{"compound": "Al2TaNbN4O2", "space_group": "P1", "system": "+2% biaxial strain in the (001) plane", "method": "DFT (PBE)", "V/N [Å^3/atom]": 16.9}
{"compound": "CsKCl2", "space_group": "R-3m", "system": "+1% biaxial strain in the (0001) plane, other dimensions held", "method": "DFT (PBE)", "calculated smallest valence-to-conduction band gap at the same k-point [eV]": 4.814}
{"compound": "SiGe", "space_group": "P3m1", "system": "at 4 GPa", "experiment": "Si0.5Ge0.5 (diamond-type random alloy, Fd-3m): highest zone-centre phonon = 490 cm⁻¹ (film, 300 K, Raman scattering)", "method": "DFT (PBE)", "remark": "without LO-TO splitting", "ω_max(Γ) [cm-1]": 498}
{"compound": "Al2PAs", "space_group": "R-3m", "system": "+2% biaxial strain in the (0001) plane, other dimensions held", "method": "DFT (PBE)", "average nearest-neighbour interatomic distance [Å]": 2.603, "shortest P–neighbor distance in the first coordination shell [Å]": 2.578, "largest P–ligand distance in the first coordination shell [Å]": 2.578}
{"compound": "ε-Cu3Sn", "space_group": "Pmmn", "experiment": "bulk modulus = 113.8 GPa (ultrasonic pulse-echo)", "method": "MACE-MPA-0 (machine-learned potential)", "bulk modulus K [GPa]": 108}
{"compound": "thortveitite-type magnesium pyroarsenate", "system": "-1.5% biaxial strain in the (010) plane", "method": "DFT (PBE)", "strain energy [meV per atom]": 2.825, "mean in-plane normal stress in the tension-positive convention [GPa]": -2.464}
{"compound": "Ga2AlPAs2", "space_group": "Imm2", "system": "+1% biaxial strain in the (001) plane", "method": "DFT (PBE)", "remark": "doubtful", "static dielectric constant": 14.0}
{"compound": "MoSeS (molybdenum sulfide selenide)", "space_group": "P-3m1", "system": "-1.5% uniaxial strain along [11-20]", "method": "r2SCAN+D3(BJ)", "a-axis length [Å]": 3.230, "lattice parameter c [Å]": 25.40, "density [g/cm^3]": 6.049, "average nearest-neighbour interatomic distance [Å]": 2.456, "shortest Se–neighbor distance in the first coordination shell [Å]": 2.505, "largest Se–ligand distance in the first coordination shell [Å]": 2.517}
{"compound": "α-quartz GeO2", "space_group": "P3221", "method": "DFT (PBEsol)", "effective mass of electrons [m₀]": 0.40}
{"compound": "NbSe2 (niobium diselenide)", "system": "2D slab, +1.5% uniaxial strain in its plane, at right angles to a shortest lattice vector, other dimensions held", "method": "MACE-MPA-0 (machine-learned potential)", "remark": "without LO-TO splitting", "ω_max(Γ) [cm-1]": 288}
{"compound": "EuScMn4P4", "space_group": "P2/m", "system": "+2.4% uniaxial strain along [010], other dimensions held", "method": "DFT (PBEsol)", "remark": "doubtful", "density of states N(E) averaged over approximately E_F ± 0.2 eV [states/eV per atom]": 0.769, "electron spin polarization in an energy window around E_F [%]": 23.21}
{"compound": "CdHgSSe", "space_group": "P3m1", "method": "DFT (PBEsol)", "a-axis length [Å]": 4.236, "lattice parameter c [Å]": 6.906, "density [g/cm^3]": 6.561, "average nearest-neighbour interatomic distance [Å]": 2.562}
{"compound": "omeiite (OsAs2)", "space_group": "Pnnm", "method": "HSE06@PBE", "calculated smallest valence-to-conduction band gap at the same k-point [eV]": 1.554}
{"compound": "1T-vanadium disulfide", "method": "DFT-LDA", "density of states N(E) averaged over approximately E_F ± 0.2 eV [states/eV per atom]": 0.815, "Fermi velocity averaged over the Fermi surface [10⁵ m/s]": 2.795, "maximum spin magnetic moment on a single atom [μ_B]": 0.000}
{"compound": "hafnium titanium nitride HfTi3N2", "space_group": "Pmn2_1", "system": "-2.4% biaxial strain in the (001) plane", "method": "PET-OMAD-S (machine-learned potential)", "V/N [Å^3/atom]": 12.6}
{"compound": "ZrNbN2", "space_group": "Pmm2", "method": "r2SCAN meta-GGA", "density of states N(E) averaged over approximately E_F ± 0.2 eV [states/eV per atom]": 0.511, "Fermi velocity averaged over the Fermi surface [10⁵ m/s]": 3.421}